Computed values

When Ni12In3Sn (space group P4/mmm) is calculated with GGA-PBEsol (remark: without LO-TO splitting), the ω_max(Γ) is 258 cm-1.

When Mg3TiRh4 (space group P4/mmm) (under uniaxial strain of +3.6% in the [001] direction) is calculated with PET-OMAD-S (machine-learned potential), the energy relative to the unstrained structure is 7.771 meV per atom and the uniaxial tensile stress (negative in compression) is 4.670 GPa.

We ran PET-OMat-S (machine-learned potential) on Hf3FeIr2 (space group P4/mmm) (biaxially strained by +2.4% in the (001) plane, cell otherwise fixed) and found that its energy relative to the unstrained structure is 22.57 meV per atom and its average in-plane normal stress (+ tensile, − compressive) is 8.552 GPa.

We ran AM05 on PbCaSn2O6 (space group P4/mmm) and found that its me* is 0.20 mₑ.

In the lab, unstrained BaMoO4 (I41/a) shows a volume of 16.67 Å³/atom (298 K, diffraction). When scheelite-type BaMoO4 ((001)-plane biaxial strain: -3%) is calculated with GGA-PBEsol, the volume per atom is 16.0 Å³/atom.

Experiment gives HgS (F-43m) a volume of 25.05 Å³/atom (diffraction). When HgS (space group P3m1) is calculated with GGA-PBEsol, the volume per atom is 25.4 Å³/atom.

We ran PET-OMat-S (machine-learned potential) on Ir5Ni2 (space group I4/mmm) (under an applied pressure of 2 GPa) and found that its volume per atom is 13.4 Å³/atom.

We ran GGA-PBEsol on MgC2 (space group P42/mnm) ((001)-plane biaxial strain: +1.6%) and found that its volume per atom is 12.9 Å³/atom.

We ran rigid-ion Morse (force field) on NiCr2TiO6 (space group R3) and found that its incompressibility is 212 GPa.

When CaNi4O8 (space group R-3m) is calculated with MS0 (remark: doubtful: it includes the strain energy of another functional's geometry), the E_f is -1.49 eV atom⁻¹.

We ran DFT-LDA on NiAl2S4 (space group C2/m) and found that its net magnetic moment μ is 0.00 μ_B/atom.

When Ba2Ge2AsP3 (space group C2) (under uniaxial strain of -0.8% in the [001] direction) is calculated with PET-OMat-S (machine-learned potential), the volume per atom is 27.1 Å³/atom.

When LaCu2AsP (space group Fmm2) is calculated with MGGAC, the density of states N(E) averaged over approximately EF ± 0.4 eV is 0.366 states/eV per atom.

When SmMnGe (space group P4/nmm) (lattice fixed to that of SmMnSi) is calculated with GGA-PBEsol, the density of states N(E) averaged over approximately EF ± 0.2 eV is 3.244 states/eV per atom, the spin polarisation near the Fermi level is 67.47 % and the maximum local spin moment is 5.472 Bohr magnetons.

When Ga2AsBi (space group I-42d) is calculated with SCAN, the volume per atom is 26.9 Å³/atom.

When Ni3AgCuGa3 (space group Pmm2) is calculated with r²SCAN, the E_f is -0.09 eV atom⁻¹.

When La5Sn4 (space group C2/m) is calculated with GGA-PBEsol, the density of states N(E) averaged over approximately EF ± 0.2 eV is 0.772 states/eV per atom.

In experiments on C16H11N3 (P-1) at ambient pressure, the volume is 9.89 Å³/atom (293 K, diffraction). When C16H11N3 (space group P-1) (under an applied pressure of 3 GPa) is calculated with rVV10, the volume per atom is 8.3 Å³/atom.

We ran DD-r2SCANH on Ca3PClBr2 (space group P4/mmm) and found that its theoretical energy band gap is 3.25 eV.

When MgCd3ZnS3Se2 (space group P1) (P1-ordered, unlike-pair fraction 45%) is calculated with HSE, the E_rel (reference: Cm ordering, 37% unlike pairs) is -7.797 meV per atom.

We ran GGA-PBEsol on Nb2Cr3Fe (space group R-3m) and found that its net magnetic moment μ is 0.24 μ_B/atom.

We ran mBJ on Sr2AlNbO6 (space group P4/mmm) (remark: doubtful) and found that its me* is 0.51 mₑ.

We ran GGA-PBEsol on Sr2MnGe2OS6 (space group P-421m) (spins ferromagnetic) and found that its maximum local spin moment is 4.093 Bohr magnetons.

When MgCr3VTe8 (space group R3m) is calculated with HSE, the theoretical energy band gap is 0.00 eV.

When GeBr3 (space group R-3) (lattice fixed to that of GeI3) is calculated with mTASK, the theoretical Eg^dir is 4.009 eV.

When HMnOBr (space group Cmc21) is calculated with PBEsol+DMFT, the long-time d-shell moment in the paramagnet (maximum over sites) is 4.875 Bohr magnetons and the maximum instantaneous local moment of a d shell is 4.887 Bohr magnetons.

We ran r²SCAN on Hf5TiC2N4 (space group C2/m) (+0.5% biaxial strain in the (001) plane) and found that its longest C–neighbour distance in the first coordination sphere is 2.269 Å and its perpendicular strain ε⊥ along the (001) normal is -0.242 %.

We ran HSE on NbW2S6 (space group Cm) (remark: doubtful: it includes the strain energy of another functional's geometry) and found that its E_f is -0.97 eV atom⁻¹.

We ran SevenNet-0 (machine-learned potential) on LiAgF2 (space group Pmma) (remark: doubtful: it relaxed to a cell whose proportions differ from the given one's by over 8%; without LO-TO splitting) and found that its ω_max(Γ) is 363 cm-1.

We ran GGA-PBEsol on L12 Pd3Au (remark: without LO-TO splitting) and found that its ω_max(Γ) is 211 cm-1.

We ran r²SCAN on LiTaO2 (space group P63/mmc) and found that its volume per atom is 9.5 Å³/atom.

When Sr2TeI2 (space group P-3m1) is calculated with DFT-LDA, the me* is 0.50 mₑ.